Simulation summary

sodium bismuthate (NaBiO3) (#63) by r²SCAN -> formation energy per atom -1.23 eV per atom
AgBiCr2O8 (#82) by r2SCAN+rVV10 -> formation energy per atom -1.58 eV per atom
dititanium carbide (Ti2C) (#227) by r²SCAN -> formation energy per atom -0.75 eV per atom
Sr2PdAg (Amm2) by r²SCAN -> formation energy per atom -0.46 eV per atom
NaSr3TaO6 (R-3c) by r²SCAN -> formation energy per atom -3.05 eV per atom
Sr2Pt2H (#59) by r²SCAN -> formation energy per atom -0.66 eV per atom
CsThOs4P4 (P4/mmm) by PBE -> formation energy per atom -0.54 eV per atom
NaLuSe2 (#166) by r2SCAN+rVV10 -> formation energy per atom -1.94 eV per atom
La2TeBr2 (R-3m) by r2SCAN+rVV10 -> formation energy per atom -1.95 eV per atom
cubic strontium titanate (#221) by rev-vdW-DF2 -> formation energy per atom -3.37 eV per atom [experiment: formation enthalpy -1671 kJ/mol, or -3.463 eV/atom (298 K, Kubaschewski's thermochemical tables)]
BeSiAsI (P-3m1) by HSE06+D3 -> formation energy per atom -0.04 eV per atom
Y2Ru (#140) by PBE -> formation energy per atom -0.31 eV per atom
Pb2CrO5 (C2/m) by r²SCAN -> formation energy per atom -1.67 eV per atom [experiment: formation enthalpy -1172 kJ/mol, or -1.518 eV/atom (298.15 K, acid solution calorimetry)]
anti-K2NiF4-type K4OBr2 by r²SCAN -> formation energy per atom -1.64 eV per atom
Rh2CdTe (#129) by r²SCAN -> formation energy per atom -0.24 eV per atom
1T-manganese dioxide (#164) by r2SCAN+U -> formation energy per atom -1.78 eV per atom [experiment: MnO2 (phase not stated): formation enthalpy -124.5 kcal/mol (298 K, crystalline)]
CsRbNa4O3 (I4mm) by r²SCAN -> formation energy per atom -1.25 eV per atom
antiperovskite SrPt3P by r²SCAN -> formation energy per atom -0.94 eV per atom
ZrOSe (P4/nmm) by r²SCAN -> formation energy per atom -2.63 eV per atom
ThCr2Si2-type YIr2Si2 by r²SCAN -> formation energy per atom -1.18 eV per atom
NaCl-type thulium nitride by r²SCAN -> formation energy per atom -2.12 eV per atom [experiment: formation enthalpy -334 kJ/mol (rock salt)]
BaMgSi (#129) by r2SCAN+rVV10 -> formation energy per atom -0.49 eV per atom
SrIr3B (Pm-3m) by r2SCAN+rVV10 -> formation energy per atom -0.13 eV per atom
K2BaO2 (#164) by r2SCAN+rVV10 -> formation energy per atom -1.82 eV per atom